Task: estimate the PBEsol result for Nb2CN (space group P3m1) (+3.6% [1-100] uniaxial strain, lateral dimensions fixed).
Answer: mean nearest-neighbour (NN) spacing 2.039 Å, shortest bond length from N to its first coordination sphere 2.036 Å and largest N–ligand distance in the first coordination shell 2.110 Å

Task: estimate the r²SCAN result for monoclinic Li2SO4.
Answer: computed min. direct gap 6.753 eV

Q: What does PBE give for CuPb4Se4S4 (space group R3m) (biaxially strained by +1.2% in the (0001) plane)?
A: The length of lattice vector a is 8.114 Å, the c-axis lattice parameter is 19.18 Å, the volumetric mass density is 6.090 g/cc, the mean nearest-neighbour (NN) spacing is 2.598 Å, the shortest bond length from Se to its first coordination sphere is 2.475 Å and the largest Se–ligand distance in the first coordination shell is 2.848 Å.

Task: estimate the r²SCAN result for TaZrSi2 (space group R-3m) (biaxially strained by -2% in the (0001) plane) (remark: doubtful).
Answer: average Fermi velocity 5.124 10⁵ m/s

Q: What does SevenNet-0 (machine-learned potential) give for CuInF4 (space group R-3m)?
A: The softest optical mode frequency at q = 0 (negative if unstable) is 52.17 cm⁻¹.

Q: What does SevenNet-l3i5 (machine-learned potential) give for Sr3Ga (space group Fm-3m)?
A: The enthalpy of formation is -0.02 eV per atom.

Task: estimate the PBEsol result for HfZrN2 (space group P-6m2).
Answer: enthalpy of formation -1.89 eV per atom

Task: estimate the PET-OMat-S (machine-learned potential) result for cubic SrZrO3 (space group Pm-3m).
Answer: average volume per atom 14.5 Å^3/atom
As measured, SrZrO3 (Pnma) has a volume of 13.79 Å³/atom (diffraction).